First-principles data

We ran optB88-vdW on the rubidium cesium rhodium fluoride Rb2CsRhF6 (space group Fm-3m, cubic) (remark: without LO-TO splitting) and found that its ω_max(Γ) is 537 cm⁻¹. When LuAlTa2O8 (space group P2/m) is calculated with DFT-PBEsol, the theoretical smallest direct gap is 2.276 eV. We ran DFT-r2SCAN on K2H2Se (space group C2/c, monoclinic) (cell parameters taken from K2H2Te) (remark: without LO-TO splitting) and found that its ω_max(Γ) is 4271 cm⁻¹. We ran DFT-r2SCAN on NaAsSe2 (space group R-3m, rhombohedral) and found that its theoretical smallest direct gap is 1.559 eV. In the lab, NaAsSe2 (Pc) shows a band gap of 1.75 eV (powder, optical absorption edge). When IrRhPt10 (space group I4/mmm) (at 3 GPa) is calculated with SG4, the mean atomic volume is 14.6 Å^3/atom. We ran MACE-MPA-0 (machine-learned potential) on intermetallic CdRh2In (space group Fm-3m, cubic) and found that its mean atomic volume is 16.9 Å^3/atom. We ran PBEsol+D3(BJ) on ordered Mg0.5Zn0.5O (space group P4/mmm, tetragonal) (-0.5% axial strain in the [110] direction) and found that its mean atomic volume is 9.3 Å^3/atom. When Ti4GeSiC2 (space group P-6m2, hexagonal) is calculated with DFT-r2SCAN, the mean atomic volume is 13.1 Å^3/atom. We ran PET-OMat-S (machine-learned potential) on Pd2Fe7 (space group P-31m) (on the lattice of Co2Fe7) (remark: without LO-TO splitting) and found that its ω_max(Γ) is 377 cm⁻¹. When SbNS2Cl6 (space group Immm, orthorhombic) (1 GPa) is calculated with rVV10, the mean atomic volume is 24.1 Å^3/atom. In experiments on SbNS2Cl6 (Immm) at ambient pressure, the volume is 26.22 Å³/atom (diffraction). We ran PBEsol on HSE06 bands+SOC on chalcopyrite Ga0.5Al0.5N ((100) in-plane biaxial strain of +1.6%) (remark: doubtful) and found that its isotropically averaged hole mobility (T = 300 K) is 63.32 cm²/(V s), its μp (∥ strained plane, avg., 300 K) is 55.76 cm²/(V s) and its μh,⊥ (⊥ to strained plane, T = 300 K) is 78.45 cm²/(V s). When Ga0.5Al0.5N (alloy, wurtzite, P63mc) is measured, the hole mobility is 2.7 cm²/(V s) (film, 2.2e+17 carriers per cm³, p-type, Mg-doped, on AlN/sapphire template). We ran rev-vdW-DF2 on chalcopyrite silver gallium telluride and found that its formation enthalpy is -0.22 eV per atom. Measurements on it find a formation enthalpy of -140.2 kJ/mol. When Cu2SiSe2Te (space group Imm2, orthorhombic) is calculated with PET-MAD-S 1.6 (machine-learned potential), the bulk modulus is 64 GPa. We ran DFT-PBEsol on CoNiAgIr (space group Pmm2) (+1% uniaxial strain along [010], other dimensions held) (remark: without LO-TO splitting) and found that its ω_max(Γ) is 249 cm⁻¹. We ran DFT-r2SCAN on Y3SeS2F3 (space group R32, rhombohedral) and found that its static dielectric constant κ is 17.8. We ran PET-OMat-S (machine-learned potential) on intermetallic SrZnGa (space group P6_3/mmc, hexagonal) and found that its elastic stiffness c44 is 24.45 GPa, its ν (Hill average) is 0.266, its aggregate compressional wave velocity VP is 3.540 km/s, its transverse sound velocity vt of the polycrystalline aggregate is 2.000 km/s and its ΘD (elastic) is 226.2 K. We ran DFT-HSE06 on the barium tantalum tin oxide Ba2TaSnO6 (space group P4/mmm, tetragonal) (ε = +1.5% along [110], all other strain components zero) and found that its electronic DOS in a window of about ±0.2 eV centered on the Fermi energy is 0.076 states/eV per atom, its ΔE vs. the undeformed cell is 2.682 meV/atom and its uniaxial stress (tension positive) is 3.890 GPa. When Ge5SSe2Te2 (space group I4mm, tetragonal) is calculated with DFT-HSE06, the mean atomic volume is 24.2 Å^3/atom. When ordered Ge0.5Sn0.5O2 (space group P2/c, monoclinic) is calculated with DFT-r2SCAN, the avg. NN distance at the Sn site (6 neighbors) is 2.071 Å. We ran DFT-PBEsol on δ′-niobium mononitride (space group P6_3/mmc, hexagonal) and found that its bulk modulus is 343 GPa. Experiment gives NbN (hexagonal epsilon-NbN, P63/mmc) a bulk modulus of 373.3 GPa (ceramic, 300 K, ultrasonic interferometry). We ran DFT-HSE06 on the rubidium potassium copper antimonide RbK4CuSb2 (space group R-3m, rhombohedral) (remark: without LO-TO splitting) and found that its ω_max(Γ) is 233 cm⁻¹. When CuAg2C3N3SeS2 (space group Cm, monoclinic) is calculated with DFT-r2SCAN, the static dielectric constant κ is 6.2. When intermetallic PdCuGa2 (space group Fm-3m, cubic) is calculated with DFT-r2SCAN, the formation enthalpy is -0.28 eV per atom. When BaAg2SiS3Se (space group P1) is calculated with DFT-PBEsol, the softest optical mode frequency at q = 0 (negative if unstable) is 39.71 cm⁻¹. When intermetallic HgPdAu6 (space group I4/mmm, tetragonal) is calculated with DFT-HSE06, the formation enthalpy is -0.08 eV per atom. We ran GW (G₀W₀@r2SCAN) on Ga2NP (space group P-4m2, tetragonal) and found that its theoretical smallest direct gap is 1.678 eV. We ran LAK on RbLiMgS2 (space group I-4m2) and found that its me* is 0.32 m0. We ran PET-OMat-S (machine-learned potential) on intermetallic MnFe2Co3 (space group P4/mmm, tetragonal) and found that its formation enthalpy is -0.06 eV per atom. We ran DFT-PBEsol on PdAgAl2 (space group P4/mmm) and found that its elastic stiffness c13 is 126.0 GPa, its elastic stiffness c33 is 141.4 GPa, its elastic stiffness c44 is 74.18 GPa, its directionally averaged bare plasma frequency is 7.213 eV, its in-plane Drude plasma frequency is 7.274 eV and its unscreened plasma frequency along c is 7.089 eV. We ran rVV10 on GeZr2S3Se3 (space group P3m1, trigonal) ((10-10) in-plane biaxial strain of -0.75%) (remark: without LO-TO splitting) and found that its ω_max(Γ) is 318 cm⁻¹. When the tungsten molybdenum titanium carbide WMoTiC3 (space group P-6, hexagonal) is calculated with revTPSS, the electronic DOS in a window of about ±0.2 eV centered on the Fermi energy is 0.727 states/eV per atom. When intermetallic Hf2Sn (space group I4/mmm, tetragonal) is calculated with DFT-r2SCAN, the elastic stiffness c13 is 80.83 GPa, the elastic stiffness c33 is 196.1 GPa, the elastic stiffness c44 is 93.69 GPa and the ν (Hill average) is 0.311.